DFT results

When PdAu2Po3Te3 (P31m) is calculated with r2SCAN, the volume is 27.2 Å³/atom.
We ran HSE06 on monoclinic PbHf₃O₈ (No. 3) and found that its volume is 12.6 Å³/atom.
We ran r2SCANh on triclinic ThWO₅ (No. 2) and found that its volume is 13.5 Å³/atom.
When Mg5B6O2 (R-3m) is calculated with r2SCAN, the volume is 9.5 Å³/atom.
When orthorhombic Ag₆TlSe (No. 63) is calculated with r2SCAN+rVV10, the volume is 19.8 Å³/atom.
We ran r2SCAN on rhombohedral YAgO₂ (No. 166) and found that its volume is 16.5 Å³/atom.
We ran r2SCAN+rVV10 on Bi13As2 (P-3m1) and found that its volume is 32.7 Å³/atom.
When tetragonal NaMgSb (No. 129) is calculated with r2SCAN+rVV10, the volume is 27.1 Å³/atom. As measured, it has a volume of 27.57 Å³/atom (diffraction).
We ran r2SCAN on cubic Au₃Hg (No. 221) and found that its volume is 18.4 Å³/atom.
We ran r2SCAN on hexagonal MoCrC₂ (No. 187) and found that its volume is 9.3 Å³/atom.
When monoclinic Li₂Ti₅N₇ (No. 12) is calculated with r2SCAN, the volume is 9.3 Å³/atom.
When orthorhombic TaRu₂ (No. 62) is calculated with r2SCAN, the volume is 15.0 Å³/atom.